Compound; Space group; Case; Theory; Remark; Result; experiment
COSe; R3m, rhombohedral; -; RPA@r²SCAN; -; formation energy -0.37 eV per atom; -
TiTaMo4; F-43m, cubic; -; SevenNet-0 (machine-learned potential); -; volume 17.2 Å³ per atom; -
Bi2Ge3O9; P63/m, hexagonal; biaxially strained by -2.4% in the (11-20) plane; rev-vdW-DF2; -; volume 14.5 Å³ per atom; unstrained Bi2Ge3O9 (P63/m): volume = 14.86 Å³/atom (diffraction)
BaAgAsO4; P-42c, tetragonal; -; LDA; doubtful: it includes the strain energy of another functional's geometry; formation energy -1.59 eV per atom; -